DFT results

At the EAM (force field) level, cubic intermetallic NiAgCuAl in F-43m shows an atomic volume of 14.3 Å3/atom. According to r2SCAN meta-GGA, cubic vanadium platinum silicide (VPtSi) in F-43m (P = 16 GPa) has an atomic volume of 15.1 Å3/atom. At the MACE-MPA-0 (machine-learned potential) level, tetragonal Ge1 Hf2 O8 Si1 in I-4 (biaxial ε∥ = -1%, (100) plane) shows an atomic volume of 10.1 Å3/atom. At the PET-OMAD-S (machine-learned potential) level, hexagonal tungsten carbide in P-6m2 shows an atomic volume of 10.3 Å3/atom. Experiment gives it a volume of 10.38 Å³/atom (diffraction).